First-principles data

Within r2SCAN meta-GGA, RbSO4F (P-1) is found to have a V/N of 15.4 A^3/atom.
SnCo4Ti2Si (R-3m, no. 166) was studied in DFT (PBE), where its V/N equals 13.0 A^3/atom.
Within r²SCAN+rVV10, Au2HgGeTe4 (I222, no. 23) is found to have a V/N of 29.7 A^3/atom.
La2CsBr4Cl (I4/mcm, no. 140) was studied in r²SCAN+rVV10, where its V/N equals 32.2 A^3/atom.
Within r2SCAN meta-GGA, Mg2SiSe4 (Pna21, no. 33) is found to have a V/N of 26.3 A^3/atom.
K2Be(SO4)2 (C2) was studied in HSE06 hybrid DFT, where its V/N equals 14.7 A^3/atom.
Within r2SCAN meta-GGA, SnCeBa2O6 (I4/m, no. 87) is found to have a V/N of 15.7 A^3/atom.
Within r²SCAN+rVV10, CaSiO4H2 (Fdd2, no. 43) is found to have a V/N of 9.6 A^3/atom.
VMgH4 (R-3m, no. 166) was studied in DFT (PBE), where its V/N equals 7.2 A^3/atom.
YbEuPCl (R3m, no. 160) was studied in r2SCAN meta-GGA, where its V/N equals 25.2 A^3/atom.
Cr3Pt (Pm-3n) was studied in DFT (PBE), where its V/N equals 13.3 A^3/atom. In experiments on it, the volume is 13.03 Å³/atom (diffraction).
Within DFT (PBE), HgRb2Te2 (Ibam, no. 72) is found to have a V/N of 43.8 A^3/atom.
Within DFT (PBE), arsenic (Cmmm, no. 65) is found to have a V/N of 21.8 A^3/atom. Experiment gives As (R-3m) a volume of 21.33 Å³/atom (78 K, diffraction).
Within HSEsol, WICl3 (Cmmm, no. 65) is found to have a V/N of 28.0 A^3/atom.
LiB2F7 (P21, no. 4) was studied in DFT (PBE), where its V/N equals 13.3 A^3/atom.
Ni3Mn5Zr4 (Amm2, no. 38) was studied in r2SCAN meta-GGA, where its V/N equals 15.4 A^3/atom.
Within r²SCAN+rVV10, CdMgTe2 (I-42d, no. 122) is found to have a V/N of 34.0 A^3/atom.
LiLaS2 (Pna21) was studied in r2SCAN meta-GGA, where its V/N equals 24.5 A^3/atom.
Fe2KSe2 (I4/mmm, no. 139) was studied in DFT (PBEsol), where its V/N equals 18.8 A^3/atom.
Within r2SCAN meta-GGA, MnTl2Se4 (I-4c2, no. 120) is found to have a V/N of 34.5 A^3/atom.
Within r2SCAN meta-GGA, Sn2AuSr (Cmcm, no. 63) is found to have a V/N of 27.6 A^3/atom.
GaCu3Ca2Sb (P63/mmc, no. 194) was studied in r2SCAN meta-GGA, where its V/N equals 21.0 A^3/atom.
BiU2Sb (R-3m, no. 166) was studied in r²SCAN+rVV10, where its V/N equals 31.8 A^3/atom.
Within r2SCAN meta-GGA, barium cobaltite (P63/mmc, no. 194) is found to have a V/N of 12.3 A^3/atom. In experiments on BaCoO3 (P-6m2), the volume is 13.11 Å³/atom (diffraction).
copper gallium telluride (Pna21, no. 33) was studied in r²SCAN+rVV10, where its V/N equals 26.9 A^3/atom.
GaCuLi2As2 (I-42d, no. 122) was studied in r2SCAN meta-GGA, where its V/N equals 16.6 A^3/atom.
Within r²SCAN+U, Li4Fe5MoO10 (C2) is found to have a V/N of 9.6 A^3/atom.
Within r2SCAN meta-GGA, DyMn6Al6 (Imm2) is found to have a V/N of 15.6 A^3/atom.
FeMnF6 (P2/c, no. 13) was studied in r²SCAN+U, where its V/N equals 12.6 A^3/atom.
PbCa (Pm-3m, no. 221) was studied in DFT (PBE), where its V/N equals 30.9 A^3/atom.
Within r²SCAN+rVV10, Ra2CdAs2 (Ibam) is found to have a V/N of 34.5 A^3/atom.
Within r2SCAN meta-GGA, Ni9ZrHf2 (P4/mmm, no. 123) is found to have a V/N of 12.7 A^3/atom.